lithium zinc nitride (LiZnN) (space group #216)
functional: HSE
volume: 9.6 Å³ per atom
experimental value: volume = 9.67 Å³/atom (diffraction)

nickel (Ni)
functional: revPBE
volume: 11.1 Å³ per atom
experimental value: volume = 10.94 Å³/atom (diffraction)

GdIn3 (space group Pm-3m)
functional: BEEF-vdW
volume: 26.2 Å³ per atom

Cu2MnIn (space group Fm-3m)
functional: HSE
volume: 15.5 Å³ per atom
experimental value: volume = 15.02 Å³/atom (diffraction)

alpha-strontium metasilicate
functional: MS2
volume: 14.9 Å³ per atom
experimental value: volume = 14.92 Å³/atom (293 K, diffraction)

Ba6SbB3S12 (space group #14)
functional: GGA-PBEsol
volume: 24.6 Å³ per atom
experimental value: volume = 25.59 Å³/atom (293 K, diffraction)

gadolinium copper oxide (Gd2CuO4) (space group #139)
functional: r²SCAN+U
volume: 12.8 Å³ per atom
experimental value: volume = 12.85 Å³/atom (diffraction)

orthorhombic germanium disulphide (space group #43)
functional: r²SCAN0
volume: 27.7 Å³ per atom
experimental value: volume = 24.82 Å³/atom (diffraction)